Simulation summary

EAM (force field) predicts that tetragonal CuTa₂ (I4/mcm, #140) (remark: without LO-TO splitting) has a highest zone-center phonon of 292 cm-1. DFT-r2SCAN predicts that tetragonal NiCoY₂B₂N₂ (P4̄m2, #115) has a density of states within about 0.2 eV of the Fermi level of 0.352 states/eV per atom. DFT-r2SCAN gives trigonal ZrTi₃C₂As₂ (P3m1, #156) a resistivity at 300 K of 59.5 μΩ cm. DFT (LDA) gives PbZnSSe (P63mc) (at 1 GPa) a theoretical band gap of 0.42 eV. DFT-r2SCAN gives tetragonal AgRuY₂C (P4/mmm, #123) a volume of 19.3 Å³/atom. PET-OMat-S (machine-learned potential) predicts that tetragonal Tl₂Zn₅S₈ (I4̄m2, #119) has a shear modulus (Hill average) of 23.99 GPa, a Young's modulus (Hill average) of 61.70 GPa, an elastic constant C11 of 86.85 GPa, an elastic constant C12 of 18.62 GPa, an elastic constant C13 of 38.05 GPa and an elastic constant C33 of 69.00 GPa. WC gives orthorhombic AlBN₂ (Pmc2₁, #26) a theoretical smallest direct gap of 4.533 eV. DFT-HSE06 predicts that trigonal AlLiCs₂F₆ (P3̄m1, #164) has a theoretical band gap of 9.39 eV. DFT-r2SCAN gives rhombohedral GdNaSe₂ (R3̄m, #166) (-0.8% (0001) biaxial strain) a volume of 25.9 Å³/atom. DFT-HSE06 gives trigonal Al₃AgTi (P3m1, #156) (at the lattice parameters of TiCuAl₃) a theoretical band gap of 0.00 eV. DFT-PBEsol predicts that monoclinic AuCs₄HCl₂ (P2/m, #10) (remark: without LO-TO splitting) has a highest zone-center phonon of 417 cm-1. r2SCAN+D3(BJ) gives rhombohedral LuOH (R3̄m, #166) a volume of 11.5 Å³/atom. AM05 gives hexagonal GaNiTa (P6̄2m, #189) (remark: doubtful: it includes the strain energy of another functional's geometry) a formation energy of -0.37 eV/atom. DFT-PBEsol gives tetragonal InAuCo₂ (P4/mmm, #123) a density of states within about 0.2 eV of the Fermi level of 1.288 states/eV per atom, a mean Fermi velocity of 1.757 10⁵ m/s, a spin polarisation near the Fermi level of -78.48 %, a shear modulus (Hill average) of 56.45 GPa, a Young's modulus (Hill average) of 152.5 GPa and an elastic constant C11 of 257.8 GPa. MS2 predicts that rhombohedral RuZrSi₂ (R3̄m, #166) has a density of states within about 0.2 eV of the Fermi level of 0.403 states/eV per atom and a mean Fermi velocity of 4.398 10⁵ m/s. vdW-DF-cx predicts that cubic ZnPbRb₂F₆ (Fm3̄m, #225) (remark: doubtful: it includes the strain energy of another functional's geometry) has a formation energy of -2.66 eV/atom. DFT (LDA) predicts that NiAg3 (Pmmm) has a formation energy of 0.17 eV/atom. GFN1-xTB (tight binding) predicts that hexagonal SiGe (P6̄m2, #187) (at 1.5 gigapascals) has a volume of 22.8 Å³/atom. DFT-PBEsol predicts that hexagonal TiNa₂F₆ (P6̄2m, #189) has a volume of 10.5 Å³/atom. Experiment gives TiNa2F6 (P-3m1) a volume of 13.93 Å³/atom (diffraction). DFT-PBEsol predicts that ScZrLiZn (P4mm) has a resistivity times mean free path, ρλ (mean over directions) of 26.05 10⁻¹⁶ Ω m², a resistivity times mean free path, ρλ (in the basal plane) of 28.02 10⁻¹⁶ Ω m², a resistivity times mean free path, ρλ (along c) of 22.85 10⁻¹⁶ Ω m² and a Poisson's ratio (Hill average) of 0.342. DFT-PBEsol gives rhombohedral AlScBi₂O₆ (R3, #146) (+1.5% (0001) biaxial strain) an energy relative to the unstrained cell of 5.587 meV/atom and a mean in-plane stress, positive in tension of 4.776 GPa. DFT-PBEsol gives LaNiIn2Si (Imm2) (remark: without LO-TO splitting) a highest zone-center phonon of 323 cm-1. DFT-r2SCAN predicts that ZnSnSe (P3m1) (on the lattice of HgSnSe) has a mean distance from the Zn site to its 6 nearest neighbours of 3.159 Å. MN12-SX predicts that tetragonal Zn₄SSe₂Te (P4̄m2, #115) has a theoretical smallest direct gap of 2.057 eV.